Calculated properties

| Formula | Space group | System | experiment | Method | Remark | Result |
|---|---|---|---|---|---|---|
| WNi2 | Immm | -2% (001) biaxial strain | - | DFT-HSE06 | - | electronic DOS in a window of about ±0.2 eV centered on the Fermi energy 0.376 states/eV per atom; avg. Fermi velocity v_F 6.378 10⁵ m/s; strain energy 16.48 meV/atom; average in-plane stress (tensile positive) -11.14 GPa |
| ScAuAg2 | P4mm | - | - | DFT-HSE06 | - | electronic DOS in a window of about ±0.2 eV centered on the Fermi energy 0.345 states/eV per atom; avg. Fermi velocity v_F 7.109 10⁵ m/s |
| VSb2 | I4/mcm | -1% (110) biaxial strain | - | HISS | - | electronic DOS in a window of about ±0.2 eV centered on the Fermi energy 0.362 states/eV per atom; strain energy 3.477 meV/atom; average in-plane stress (tensile positive) -2.953 GPa |
| BaAlZn2Ga2 | P-3m1 | keeping the BaMgZn2Ga2 lattice | - | DFT-HSE06 | - | electronic DOS in a window of about ±0.2 eV centered on the Fermi energy 0.428 states/eV per atom |
| Ti2S2SeTe | P3m1 | - | - | optB88-vdW | - | electronic DOS in a window of about ±0.2 eV centered on the Fermi energy 0.430 states/eV per atom; arithmetic mean of the Voigt and Reuss shear moduli 23.29 GPa; modulus of elasticity (Hill average) 57.95 GPa; c11 113.1 GPa; c12 28.59 GPa; c13 13.26 GPa |
| Rb2AlF6 | P-3m1 | keeping the K2AlF6 lattice | - | DFT-PBEsol | - | electronic DOS in a window of about ±0.2 eV centered on the Fermi energy 1.529 states/eV per atom |
| zinc-blende CuO | - | - | - | MS-B86bl | - | electronic DOS in a window of about ±0.2 eV centered on the Fermi energy 1.202 states/eV per atom; avg. Fermi velocity v_F 2.780 10⁵ m/s |
| ScSi2 | P6/mmm | - | - | DFT (LDA) | - | electronic DOS in a window of about ±0.2 eV centered on the Fermi energy 0.589 states/eV per atom; avg. Fermi velocity v_F 6.014 10⁵ m/s |
| ZnAu2Al | P63/mmc | keeping the MgAu2Al lattice | - | DFT-PBEsol | - | electronic DOS in a window of about ±0.2 eV centered on the Fermi energy 0.201 states/eV per atom |
| MgScSi2 | P4/mmm | - | - | r2SCAN+D3(BJ)-ATM | - | electronic DOS in a window of about ±0.2 eV centered on the Fermi energy 0.455 states/eV per atom; avg. Fermi velocity v_F 6.670 10⁵ m/s |
| PdLiIn2 | Fm-3m | - | - | HSE12s | - | electronic DOS in a window of about ±0.2 eV centered on the Fermi energy 0.216 states/eV per atom; avg. Fermi velocity v_F 12.87 10⁵ m/s |
| Ag2ZnCd | I-4m2 | keeping the Ag2ZnIn lattice | - | DFT-r2SCAN | - | electronic DOS in a window of about ±0.2 eV centered on the Fermi energy 0.277 states/eV per atom; avg. Fermi velocity v_F 13.48 10⁵ m/s; polarization-averaged intraband plasma energy 9.020 eV; in-plane Drude plasma frequency 9.132 eV; c-axis Drude plasma frequency 8.791 eV; bulk resistivity × MFP, directional mean 8.734 10⁻¹⁶ Ω m² |
| ZrMgSi | P-6m2 | keeping the ZrZnSi lattice | - | WC | - | electronic DOS in a window of about ±0.2 eV centered on the Fermi energy 0.171 states/eV per atom; avg. Fermi velocity v_F 4.073 10⁵ m/s |
| CdSb2 | P-3m1 | - | - | MS2 | - | electronic DOS in a window of about ±0.2 eV centered on the Fermi energy 0.408 states/eV per atom; avg. Fermi velocity v_F 9.040 10⁵ m/s |
| B20 NiSi | P213 | -3% (001) biaxial strain | - | DFT-HSE06 | - | electronic DOS in a window of about ±0.2 eV centered on the Fermi energy 0.171 states/eV per atom; strain energy 7.395 meV/atom; average in-plane stress (tensile positive) -4.668 GPa |
| OsTlOCl4 | C2/m | - | - | DFT-r2SCAN | - | electronic DOS in a window of about ±0.2 eV centered on the Fermi energy 0.408 states/eV per atom |
| hcp Ni | - | - | Ni (Fm-3m): ordered moment = 0.62 μB (for Ni, neutron scattering) | r2SCAN+rVV10 | - | electronic DOS in a window of about ±0.2 eV centered on the Fermi energy 1.462 states/eV per atom; avg. Fermi velocity v_F 2.653 10⁵ m/s; spin polarization near E_F -79.94 %; largest single-site spin moment (m_max) 0.695 μ_B |
| LaW2Si2C | P4/mmm | - | - | DFT-r2SCAN | - | electronic DOS in a window of about ±0.2 eV centered on the Fermi energy 0.366 states/eV per atom; polarization-averaged intraband plasma energy 4.044 eV; in-plane Drude plasma frequency 4.315 eV; c-axis Drude plasma frequency 3.441 eV; bulk resistivity × MFP, directional mean 16.27 10⁻¹⁶ Ω m²; ρλ perpendicular to the c-axis 14.76 10⁻¹⁶ Ω m² |
| Sc2TiGeN | P4/mmm | - | - | BEEF-vdW | - | electronic DOS in a window of about ±0.2 eV centered on the Fermi energy 0.883 states/eV per atom |
| Ta2CuAl | I4/mmm | - | - | DFT (LDA) | - | electronic DOS in a window of about ±0.2 eV centered on the Fermi energy 0.468 states/eV per atom; avg. Fermi velocity v_F 4.800 10⁵ m/s |
| PtGe | P3m1 | - | - | BLYP | - | electronic DOS in a window of about ±0.2 eV centered on the Fermi energy 0.553 states/eV per atom |
| ScHfRuPt | F-43m | - | - | DFT (LDA) | - | electronic DOS in a window of about ±0.2 eV centered on the Fermi energy 0.710 states/eV per atom; avg. Fermi velocity v_F 4.679 10⁵ m/s |
| Ti3NbMoSi3 | P4mm | - | - | DFT-HSE06 | - | electronic DOS in a window of about ±0.2 eV centered on the Fermi energy 0.456 states/eV per atom |
| AgY2 | P4/mmm | - | - | DFT-r2SCAN | - | electronic DOS in a window of about ±0.2 eV centered on the Fermi energy 1.034 states/eV per atom; polarization-averaged intraband plasma energy 3.559 eV; in-plane Drude plasma frequency 4.097 eV; c-axis Drude plasma frequency 2.105 eV; bulk resistivity × MFP, directional mean 14.69 10⁻¹⁶ Ω m²; ρλ perpendicular to the c-axis 11.23 10⁻¹⁶ Ω m² |
| Ga4BSb5 | R3m | keeping the Al4BSb5 lattice | - | WC | - | electronic DOS in a window of about ±0.2 eV centered on the Fermi energy 0.038 states/eV per atom |
| W2TiCr3 | Amm2 | - | - | HSEsol | - | electronic DOS in a window of about ±0.2 eV centered on the Fermi energy 0.394 states/eV per atom |
| HfNiBi | F-43m | -1.5% biaxial strain in the (110) plane | - | DFT-PBEsol | - | electronic DOS in a window of about ±0.2 eV centered on the Fermi energy 0.574 states/eV per atom; avg. Fermi velocity v_F 4.854 10⁵ m/s; strain energy 4.694 meV/atom; average in-plane stress (tensile positive) -2.600 GPa |
| Mg6LaTi | P4/mmm | - | - | TPSS | not the ground state | electronic DOS in a window of about ±0.2 eV centered on the Fermi energy 0.556 states/eV per atom; spin polarization near E_F 3.09 %; largest single-site spin moment (m_max) 1.053 μ_B |
| TaV3Si2C2 | P3m1 | keeping the TaV3Ga2C2 lattice | - | DFT-PBEsol | - | electronic DOS in a window of about ±0.2 eV centered on the Fermi energy 0.708 states/eV per atom |
| IrNi | P4/mmm | - | - | MVS | - | electronic DOS in a window of about ±0.2 eV centered on the Fermi energy 1.044 states/eV per atom; avg. Fermi velocity v_F 4.099 10⁵ m/s |
| FeGa2Si | P63/mmc | -3.6% (0001) biaxial strain | - | HISS | - | electronic DOS in a window of about ±0.2 eV centered on the Fermi energy 0.243 states/eV per atom; strain energy 53.92 meV/atom; average in-plane stress (tensile positive) -19.70 GPa |
| RuCuZnSn | F-43m | - | - | WC | - | electronic DOS in a window of about ±0.2 eV centered on the Fermi energy 0.526 states/eV per atom; avg. Fermi velocity v_F 5.875 10⁵ m/s |